compound	space group	system	experiment	theory	remark	result
tetragonal Rb2CuAuCl2Br4	I4/mmm	at 1 GPa	-	evGW0@PBEsol	-	computed electronic band gap 0.9 eV
tetragonal Ga2AsBi	I-42d	at 4.5 GPa	-	PBEsol	-	atomic volume 25 Å3/atom
tetragonal CuAl3As2Te2	P-4m2	-	-	r²SCAN	-	C33 96.08 GPa; C44 41.28 GPa; ν_VRH 0.282; polycrystalline longitudinal sound velocity 4.934 km/s; transverse acoustic velocity vT in polycrystalline form 2.718 km/s; elastic-constant Debye temperature TD 308.3 K
C7H9N	C2/c	at 6 GPa	-	MS0	-	computed lowest direct band-gap energy E_dir 3.866 eV
Ni3Ag6Sn2Bi	P3m1	-	-	SevenNet-l3i5 (machine-learned potential)	without LO-TO splitting	highest optical phonon frequency at Γ 234 cm-1
tetragonal hafnium titanium molybdenum silicide HfTi4MoSi4	P4/m	-	-	TPSS	-	computed electronic band gap 0.0 eV
monoclinic platinum palladium nickel germanide PtPd2NiGe4	Pm	-	-	SOGGA11	-	density of states within about 0.2 eV of the Fermi energy 0.306 states/eV per atom
triclinic C6H2B2Cl2O4	P-1	at 4 GPa	C6H2B2Cl2O4 (P-1) at ambient pressure: volume = 13.04 Å³/atom (100 K, diffraction)	rVV10	-	atomic volume 11 Å3/atom
tetragonal Ba2Ca2AsBiS	I4mm	on the lattice of Ba2Ca2SbBiS	-	LDA	-	computed lowest direct band-gap energy E_dir 0.504 eV
tetragonal Ag4Mg5Tl intermetallic	P4/mmm	on the lattice of Ag4Mg5Al	-	PBEsol	-	average distance from each atom to its closest neighbor 2.848 Å; mean bond length between the Tl site and its 14 nearest neighbours 3.256 Å
infinite-layer SrCuO2	P4/mmm	at 2 GPa	-	SevenNet-l3i5 (machine-learned potential)	-	atomic volume 13 Å3/atom
hexagonal titanium tin nitride Ti2SnN	P63/mmc	+2% biaxial strain in the (0001) plane	-	PET-MAD-S 1.6 (machine-learned potential)	-	atomic volume 15 Å3/atom